Hf2CuAl [Fm-3m]
functional: PET-MAD-S 1.6 (machine-learned potential)
C44: 51.99 GPa
Voigt-Reuss-Hill Poisson ratio ν_VRH: 0.409
aggregate compressional wave velocity VP: 3.747 km s⁻¹
isotropic aggregate VS: 1.469 km s⁻¹
Debye temperature from elastic wave velocities: 190.6 K

Cu3AlIn2O6 [C2/m]
functional: GGA-PBEsol
average electron effective mass: 0.53 mₑ

CsCl-type rubidium iodide [Pm-3m, no. 221]
functional: DFT-LDA
average electron effective mass: 0.26 mₑ
experiment: RbI (Fm-3m): electron mass = 0.365 mₑ (the bare band mass, the polaron's being 0.72)

WSi [P-6m2]
functional: GGA-PBE
atomic volume: 15 Å^3/atom

SiGe [P-6m2, no. 187], (0001) in-plane biaxial strain of +3.6%
functional: GGA-PBEsol
C44: 41.57 GPa
E_strain: 31.34 meV/atom
mean in-plane stress σ∥ (positive = tensile): 6.081 GPa
Voigt-Reuss-Hill Poisson ratio ν_VRH: 0.176
aggregate compressional wave velocity VP: 5.862 km s⁻¹
isotropic aggregate VS: 3.676 km s⁻¹

TiGa3 [P4/mmm]
functional: r²SCAN
calculated band gap: 0.0 eV
experiment: TiGa3 (tetragonal, I4/mmm): band gap = 0 eV (a metal, no gap)

B2 MgRh
functional: GGA-PBEsol
Voigt-Reuss-Hill Poisson ratio ν_VRH: 0.288
aggregate compressional wave velocity VP: 5.439 km s⁻¹
isotropic aggregate VS: 2.970 km s⁻¹
Debye temperature from elastic wave velocities: 403.1 K

α-cristobalite silica [P41212, no. 92]
functional: PBE0@PBE
calculated Eg^dir: 8.171 eV
experiment: SiO2 (P42/mnm): optical gap = 8.75 eV (single crystal, 290 K, optical absorption threshold)